{"compound": "Mo2Pb3CaO10", "space_group": "Pmm2, No. 25", "method": "HSE06", "median energy of optical excitations [eV]": 7.517}
{"compound": "KInS", "space_group": "Cmcm", "system": "(001) surface, 6.0 Å film", "method": "TM", "computed VBM–CBM gap [eV]": 1.61}
{"compound": "Bi3SbSe6(010)", "space_group": "P2_1/m, No. 11", "system": "4.1 Å thick", "method": "PBEsol", "CBM depth below vacuum [eV]": 3.82}
{"compound": "Co3TlInO8", "space_group": "Cm", "method": "LDA", "density of states N(E) averaged over approximately EF ± 0.4 eV [states/eV per atom]": 0.686, "spin polarisation in the vicinity of the Fermi level [%]": -26.09}
{"compound": "Al11NbTi4", "space_group": "P4mm, No. 99", "system": "Ta-on-Nb substitution (Ta_Nb), substitution level 1/4", "method": "r2SCAN", "cell length a [angstrom]": 3.908, "unit cell dimension c [angstrom]": 16.49, "avg. dopant–NN distance (12 neighbors) [angstrom]": 2.820, "change in average atomic volume [%]": -0.017}
{"compound": "Zr2TiMo3N6", "space_group": "P312", "system": "C substituting for N, 1 in 18", "method": "r2SCAN", "remark": "doubtful: the cells may differ in a second way, such as a distortion that only some of them made, so their differences needn't come from the stated change", "density of states N(E) averaged over approximately EF ± 0.4 eV [states/eV per atom]": 0.292}
{"compound": "silver tetraiodomercurate", "space_group": "I-42m, No. 121", "observed": "Ag2HgI4 (I-4): volume = 36.01 Å³/atom (diffraction)", "method": "PET-MAD-S 1.6 (machine-learned potential)", "V/N [Å3/atom]": 38.2}
{"compound": "Pt8Ge(100)", "space_group": "I4/mmm, No. 139", "system": "4.1 Å thick", "method": "r2SCAN+SOC", "density of states N(E) averaged over approximately EF ± 0.2 eV [states/eV per atom]": 1.506}
{"compound": "Mo3V8Ti", "space_group": "P3m1, No. 156", "system": "Nb-on-vanadium substitution (Nb_V) (site 1 of 4), substitution level 1/24", "method": "MACE-MPA-0 (machine-learned potential)", "energy of substitution [eV]": 0.70}
{"compound": "InSnTe", "system": "sheet", "method": "HSE12", "CBM depth below vacuum [eV]": 4.21}
{"compound": "Ag3Ca4Ge", "space_group": "R-3m, No. 166", "system": "neutral antisite Ge on the Ca sublattice (Ge_Ca) (8-fold site), 32-atom supercell", "method": "PBEsol", "density of states N(E) averaged over approximately EF ± 0.4 eV [states/eV per atom]": 0.425}
{"compound": "La4Sc", "system": "(110) film, about 8 Å thick ({100} on the underlying cubic axes), with Lu for the outermost La", "method": "HSE06", "computed VBM–CBM gap [eV]": 0.00}
{"compound": "ScYAs(100)", "space_group": "P4/nmm, No. 129", "system": "8.1 Å thick", "method": "LDA", "density of states N(E) averaged over approximately EF ± 0.2 eV [states/eV per atom]": 1.161}
{"compound": "Ni3RuV4Zr4", "space_group": "Amm2, No. 38", "system": "neutral antisite Ru on the Zr sublattice (Ru_Zr) (next to 6 Ni, 1 Ru, 5 V and 4 Zr), 36-atom supercell", "method": "r2SCAN+rVV10", "density of states N(E) averaged over approximately EF ± 0.4 eV [states/eV per atom]": 1.011}
{"compound": "PtAuPdCu3", "space_group": "I4/mmm", "method": "MN15-L", "density of states N(E) averaged over approximately EF ± 0.4 eV [states/eV per atom]": 0.358}
{"compound": "TaWCN", "space_group": "P-6m2", "system": "neutral Ta vacancy, 32-atom cell", "method": "HSEsol", "density of states N(E) averaged over approximately EF ± 0.4 eV [states/eV per atom]": 0.149}